Simulation summary

crystal, symmetry, case, theory, volume [Å³/atom], expt.
AlBAs2, Pmma, -, DFT (LDA), 20.1, -
Ge2Sb2Se2Te3, Cm, -, DFT-PBEsol, 28.2, -
Cr2Nb4Si5, Ibam, -, DFT-PBE, 14.5, -
RbYMo2O6, P4/mmm, -, PET-OMat-S (machine-learned potential), 13.2, -
CoNiGeSi, Pmc2_1, uniaxial strain ε = -1.5% along [100], DFT-PBEsol, 12.3, -
Sn5C3Ge2, P3m1, -, DFT-PBEsol, 20.2, -
Al2Au, I4/mcm, at 9 GPa, EAM (force field), 16.9, Al2Au (Fm-3m) at ambient pressure: volume = 18.00 Å³/atom (diffraction)
V3S2, R32, -, TPSS, 14.2, -
GaVC2, P3m1, +1% biaxial strain in the (0001) plane, DFT-PBE, 12.7, -
Ge2Ga2S5, P-3m1, -, DFT (LDA), 18.2, -
PbSnSTe, R3m, -, DFT-PBE, 29.9, -
CoNi3, I4/mmm, -, DFT-PBEsol, 10.4, -
Nb6CP5, P2/m, -, SevenNet-l3i5 (machine-learned potential), 15.7, -
Ba3Zr2TiO9, P4/mmm, -, DFT-r2SCAN, 14.2, -
MgGeN2, R3m, ε_biax = +0.75% in the (0001) plane, PET-OMat-S (machine-learned potential), 12.5, -
SrCaFeNbO6, F-43m, -, MACE-MPA-0 (machine-learned potential), 12.9, -
AuAg3, Cmmm, -, AM05, 16.7, -
GdGa2AlO6, Cm, under an applied pressure of 3 GPa, MACE-MPA-0 (machine-learned potential), 12.3, -
CdTe, -, -, DFT (LDA), 32.9, volume = 34.01 Å³/atom (diffraction)
MgCu2S2Se, P3m1, under an applied pressure of 2 GPa, DFT (LDA), 18.9, -
Cr2CN, P-6m2, +1.2% biaxial strain in the (10-10) plane, DFT-PBEsol, 8.1, -
BeCe2As2Te, P-6m2, -, DFT-PBEsol, 30.8, -
TaNbRu6, P4/mmm, -, DFT-PBEsol, 14.3, -
B20 CoSi, -, ε_biax = +2.4% in the (001) plane, GFN1-xTB (tight binding), 11.8, -